Computed values

HfMoNb2Ge2 in I4mm, tetragonal
functional: PET-MAD-S 1.6 (machine-learned potential)
remark: without LO-TO splitting
highest phonon wavenumber at q = 0 (without LO–TO splitting): 296 cm⁻¹

rock-salt GaTe in Fm-3m, +2.25% biaxial strain in the (001) plane, other dimensions held
functional: DFT-HSE06
remark: without LO-TO splitting
highest phonon wavenumber at q = 0 (without LO–TO splitting): 87 cm⁻¹
experiment: unstrained GaTe (C2/m): highest zone-centre phonon 284 cm⁻¹ (Raman scattering)

SbGa3NAs3 in Pm, monoclinic
functional: DFT-r2SCAN
remark: without LO-TO splitting
highest phonon wavenumber at q = 0 (without LO–TO splitting): 570 cm⁻¹

HgP2 in Pna2_1, orthorhombic, ε = +1.5% along [001], all other strain components zero
functional: DFT-PBEsol
remark: without LO-TO splitting
highest phonon wavenumber at q = 0 (without LO–TO splitting): 450 cm⁻¹

LaLu3O6 in R3, rhombohedral, in the unit cell of LaY3O6
functional: DFT-PBEsol
remark: without LO-TO splitting
highest phonon wavenumber at q = 0 (without LO–TO splitting): 564 cm⁻¹

Ba2NI in R-3m, rhombohedral
functional: SG4
remark: without LO-TO splitting
highest phonon wavenumber at q = 0 (without LO–TO splitting): 330 cm⁻¹

Ti6Nb3NiPd2 in Cmmm, +3.38% shear strain between [100] and [001]
functional: DFT-r2SCAN
remark: without LO-TO splitting
highest phonon wavenumber at q = 0 (without LO–TO splitting): 265 cm⁻¹

SrFe2S4 in I4/m, tetragonal
functional: HSE03
remark: without LO-TO splitting
highest phonon wavenumber at q = 0 (without LO–TO splitting): 394 cm⁻¹

Mg4Sb2O in I4/mmm, tetragonal
functional: DFT-PBEsol
remark: without LO-TO splitting
highest phonon wavenumber at q = 0 (without LO–TO splitting): 354 cm⁻¹

Ag2GeS3 in Cc, +1% biaxial strain in the (010) plane, other dimensions held
functional: PET-OMAD-S (machine-learned potential)
remark: without LO-TO splitting
highest phonon wavenumber at q = 0 (without LO–TO splitting): 391 cm⁻¹

CuSn in P6/mmm, hexagonal
functional: DFT-PBEsol
remark: without LO-TO splitting
highest phonon wavenumber at q = 0 (without LO–TO splitting): 200 cm⁻¹

CsRbS in F-43m
functional: DFT-PBEsol
remark: without LO-TO splitting
highest phonon wavenumber at q = 0 (without LO–TO splitting): 140 cm⁻¹

double perovskite Ba2MgTeO6
functional: DFT (LDA)
remark: without LO-TO splitting
highest phonon wavenumber at q = 0 (without LO–TO splitting): 728 cm⁻¹
experiment: highest zone-centre phonon 724 cm⁻¹ (powder, Raman)

chromium dinitride (CrN2) in P-6m2, hexagonal
functional: PET-OMat-S+D3(BJ) (machine-learned potential)
remark: without LO-TO splitting
highest phonon wavenumber at q = 0 (without LO–TO splitting): 1151 cm⁻¹

BaZn2GeSn in I4mm, tetragonal
functional: SevenNet-0 (machine-learned potential)
remark: without LO-TO splitting
highest phonon wavenumber at q = 0 (without LO–TO splitting): 140 cm⁻¹

LiIrSSe in R3m
functional: DFT-PBEsol
remark: without LO-TO splitting
highest phonon wavenumber at q = 0 (without LO–TO splitting): 546 cm⁻¹

AlGaO2Cl2 in Pmm2, on the lattice of AlInO2Cl2
functional: rVV10
remark: without LO-TO splitting
highest phonon wavenumber at q = 0 (without LO–TO splitting): 628 cm⁻¹

Ga4AlAs3N2 in C2, monoclinic, at a pressure of 8 GPa
functional: DFT-r2SCAN
remark: without LO-TO splitting
highest phonon wavenumber at q = 0 (without LO–TO splitting): 653 cm⁻¹

KLi2Sb in Fm-3m, cubic
functional: AM05
remark: without LO-TO splitting
highest phonon wavenumber at q = 0 (without LO–TO splitting): 246 cm⁻¹

MnP-type nickel germanide
functional: DFT-r2SCAN
remark: without LO-TO splitting
highest phonon wavenumber at q = 0 (without LO–TO splitting): 279 cm⁻¹

Li2BeZnSb2 in P-4m2
functional: DFT-PBEsol
remark: without LO-TO splitting
highest phonon wavenumber at q = 0 (without LO–TO splitting): 416 cm⁻¹

BaPt4Al in F-43m
functional: DFT-r2SCAN
remark: without LO-TO splitting
highest phonon wavenumber at q = 0 (without LO–TO splitting): 207 cm⁻¹

Sc5AlN6 in P2/m
functional: DFT-PBEsol
remark: without LO-TO splitting
highest phonon wavenumber at q = 0 (without LO–TO splitting): 680 cm⁻¹

Cd3BeS2Se2 in R3m, rhombohedral
functional: PET-OMat-S (machine-learned potential)
remark: without LO-TO splitting
highest phonon wavenumber at q = 0 (without LO–TO splitting): 575 cm⁻¹